Q: What does r²SCAN give for CaHf(BO3)2 (R-3)?
A: The average volume per atom is 11.2 Å³ per atom.

Task: estimate the r2SCAN+rVV10 result for InSe2 (C2/m).
Answer: average volume per atom 26.1 Å³ per atom

Task: estimate the r2SCAN+rVV10 result for ZnHfN2 (Pna21).
Answer: average volume per atom 13.3 Å³ per atom

Q: What does r²SCAN give for LuIrCu (Imma)?
A: The average volume per atom is 16.3 Å³ per atom.

Task: estimate the r2SCAN+rVV10 result for Al31 As24 Re1 Sb8 (R3m).
Answer: average volume per atom 24.2 Å³ per atom

Q: What does r2SCAN+rVV10 give for Au7 Pd5 (C2/m)?
A: The average volume per atom is 16.1 Å³ per atom.

Task: estimate the HSE result for Cu3VS4 (P-43m).
Answer: average volume per atom 20.3 Å³ per atom
As measured, Cu3VS4 (P-43m) has a volume of 19.59 Å³/atom (diffraction).

Task: estimate the r²SCAN result for Sc5 Se6 (C2/m).
Answer: average volume per atom 21.9 Å³ per atom

Q: What does r2SCAN+rVV10 give for As2 Mg1 Zn2 (P-3m1)?
A: The average volume per atom is 18.7 Å³ per atom.

Task: estimate the r2SCAN+rVV10 result for rock-salt SrS (Fm-3m).
Answer: average volume per atom 27.2 Å³ per atom
In experiments on it, the volume is 27.26 Å³/atom (diffraction).

Task: estimate the r²SCAN result for Mo5 Ta1 (Cmmm).
Answer: average volume per atom 16.0 Å³ per atom

Task: estimate the r²SCAN result for Ca4 F6 O1 (P42/nmc).
Answer: average volume per atom 14.4 Å³ per atom

Task: estimate the r²SCAN result for Co5 Mn4 Zn1 (P4/mmm).
Answer: average volume per atom 11.5 Å³ per atom

Task: estimate the r2SCAN+rVV10 result for C6 Cr1 F26 Ir1 O6 Sb4 (P1).
Answer: average volume per atom 14.9 Å³ per atom

Task: estimate the r²SCAN result for G-phase V6Ni16Si7.
Answer: average volume per atom 11.5 Å³ per atom

Task: estimate the r2SCAN+rVV10 result for anhydrite (CaSO4) (Cmcm).
Answer: average volume per atom 12.5 Å³ per atom
When it is measured, the volume is 12.71 Å³/atom (diffraction).